Simulation summary

- C15 TaV2 (space group Fd-3m): r²SCAN (remark: doubtful) resistivity at 300 K 110.8 μΩ cm
- V3Zn6Al2Ga (space group C2/m, monoclinic): PBEsol lowest optical phonon at the zone centre (negative if imaginary) 121.4 cm⁻¹
- Ir2P2TeS (space group P21): HSE06 formation energy -0.73 eV/atom
- CuAgZnSiTe4 (space group I-4): r2SCAN+D4+SOC volume 27.9 Å³/atom
- Nb2BSb (space group P6_3/mmc, hexagonal), on the lattice of Nb2BAs: HISS calculated band gap 0.00 eV
- Sc6BCSn2 (space group Fm-3m): r²SCAN bulk modulus 98 GPa
- BaScGeF (space group P4/nmm), +2% biaxial strain in the (110) plane, other dimensions held: HSE06 calculated band gap 1.30 eV
- Na2MoOF5 (space group I4mm, tetragonal): r²SCAN (remark: doubtful) hole mass (harmonic mean over directions) 5.441 m_e
- Pd6Pt2Ag (space group Immm, orthorhombic): EAM (force field) volume 14.8 Å³/atom
- GeNi3Si2 (space group P4mm, tetragonal): PBEsol formation energy -0.28 eV/atom
- Hf4ZnSnO2 (space group P-6m2, hexagonal): SevenNet-l3i5 (machine-learned potential) volume 16.6 Å³/atom
- alpha-B (space group R-3m), +1.5% uniaxial strain along [11-20]: PBEsol (remark: without LO-TO splitting) highest zone-center phonon 1174 cm-1
- Lu2S3 (space group C2/c): optB88-vdW volume 23.6 Å³/atom
- ZrMoN (space group P4/nmm), +0.5% uniaxial strain along [110]: SCAN density of states within about 0.2 eV of the Fermi level 0.393 states/eV per atom
- ordered Hf0.5Ti0.5PtW (space group Imm2, orthorhombic): HSE06 lowest optical phonon at the zone centre (negative if imaginary) 17.05 cm⁻¹
- AgBSiO4 (space group I-4, tetragonal): r²SCAN volume 11.2 Å³/atom
- TaNbCN (space group P-6m2, hexagonal): MS1 formation energy -0.64 eV/atom
- Mg2La2Li2Si3Ge (space group C2): r2SCAN+SOC formation energy -0.56 eV/atom
- PtNiCuRu (space group Pmmm, orthorhombic): vdW-DF3-opt1 volume 12.7 Å³/atom
- PbO2 (lead dioxide) (space group C2/m, monoclinic), +3% uniaxial strain along [010], other dimensions held: r²SCAN density of states within about 0.2 eV of the Fermi level 0.211 states/eV per atom, energy relative to the unstrained cell 8.934 meV/atom, uniaxial stress, positive in tension 6.199 GPa
- TaRh (space group P4/mmm): PBEsol formation energy -0.48 eV/atom
- ZrTa5Al3C3 (space group Cm, monoclinic): PBEsol volume 14.5 Å³/atom
- HgPb2ZnTe4 (space group C2/m), on the lattice of HgSn2ZnTe4: PET-OMat-S (machine-learned potential) (remark: without LO-TO splitting) highest zone-center phonon 127 cm-1
- Cu3ScAl2O6 (space group C2/m, monoclinic): rSCAN (remark: doubtful: it includes the strain energy of another functional's geometry) formation energy -2.41 eV/atom
- SrAuSb (space group Amm2, orthorhombic): PBEsol volume 27.8 Å³/atom [expt.: SrAuSb (P63/mmc): volume 27.40 Å³/atom (diffraction)]
- Ba2Cu2CoO2Se2 (space group I4/mmm): PBEsol lowest optical phonon at the zone centre (negative if imaginary) 61.07 cm⁻¹
- BaCaBeN2 (space group Cmcm): HSE06 (remark: doubtful: the cell and its end members may not have kept one structure) energy of mixing from Ba2BeN2 and Ca2BeN2 in the I4/mmm structure 80.92 meV/atom
- ordered GaP0.8Sb0.2 (space group Imm2, orthorhombic), +1% biaxial strain in the (100) plane, other dimensions held: r²SCAN lowest optical phonon at the zone centre (negative if imaginary) 63.42 cm⁻¹
- MgB2SeS3 (space group Cm, monoclinic), +1.5% biaxial strain in the (100) plane: HSE06 volume 18.7 Å³/atom
- WMoRuPt (space group Pmmm): PBEsol lowest optical phonon at the zone centre (negative if imaginary) 116.2 cm⁻¹, electron-phonon coupling constant λ 0.456, electrons' mean free path at 300 K 8.812 nm
- Ru3AgCu2 (space group P4/mmm, tetragonal): PBEsol resistivity times mean free path, ρλ (along c) 13.12 10⁻¹⁶ Ω m², Poisson's ratio (Hill average) 0.376, longitudinal speed of sound in a polycrystal 5.245 km/s, transverse speed of sound in a polycrystal 2.335 km/s, elastic Debye temperature 330.6 K
- Ni2AgZn (space group P4/mmm, tetragonal), at 6 GPa: r2SCAN+rVV10 density of states within about 0.2 eV of the Fermi level 0.364 states/eV per atom, mean Fermi velocity 5.300 10⁵ m/s